DFT results

Crystal  Space group  Case  Functional  E<sub>form</sub> [eV/atom]  experiment
cubic perovskite YbCsF<sub>3</sub>  -  -  r2SCAN+rVV10  -3.6  -
half-Heusler LiMgBi  F-43m  -  r2SCAN+rVV10  -0.5  -
Ta<sub>6</sub>GeTe<sub>2</sub>  #139  -  GGA-PBE  -0.2  -
HfLuHO<sub>3</sub>  #4  -  r²SCAN  -3.1  -
Cd<sub>3</sub>LaCsTe<sub>5</sub>  #160  -  r²SCAN  -1.0  -
CoB  I41/amd  -  GGA-PBE  -0.4  -
Se  C2/c  -  r2SCAN+D3  0.2  Se (amorphous): formation enthalpy = 5 kJ/mol, or 0.052 eV/atom (relative to trigonal Se)
CNBr<sub>3</sub>  #62  -  HSE06+D3  0.4  -
MgNa<sub>2</sub>GeS<sub>4</sub>  #7  -  r²SCAN  -1.1  -
Cs<sub>2</sub>Se  #164  -  rev-vdW-DF2  -1.0  -
Pb<sub>3</sub>AgZr<sub>5</sub>  #193  -  r²SCAN  -0.3  -
BiBa<sub>3</sub>As  #161  -  r²SCAN  -1.2  -
Ru<sub>3</sub>PaNdSi<sub>3</sub>  #129  spin-paired calculation  r²SCAN  -0.9  -
RbCdBr3  Pnma  -  GGA-PBE  -1.3  formation enthalpy = -727 kJ/mol (by solution calorimetry)
LiKSi<sub>2</sub>O<sub>5</sub>  #4  -  r2SCAN+rVV10  -2.8  -
SiO<sub>2</sub>N  #141  -  r²SCAN  -2.3  -
CrFeI<sub>2</sub>F<sub>2</sub>  #98  -  r2SCAN+U  -1.5  -
Ba2BiI  R-3m  -  r²SCAN  -1.6  -
MoCuCl<sub>4</sub>  #148  -  r2SCAN+rVV10  -1.0  -
Ni<sub>3</sub>AgO<sub>4</sub>  #65  -  r2SCAN+U  -0.9  -
HgCsCl<sub>3</sub>  #194  -  r²SCAN  -1.4  -
Ni<sub>4</sub>GdSi  #65  -  r²SCAN  -0.6  -
InPt<sub>2</sub>Sr<sub>2</sub>H<sub>2</sub>  #15  spin-paired calculation  r²SCAN  -0.8  -
Fe<sub>4</sub>YB<sub>4</sub>  #86  -  r²SCAN  -0.3  -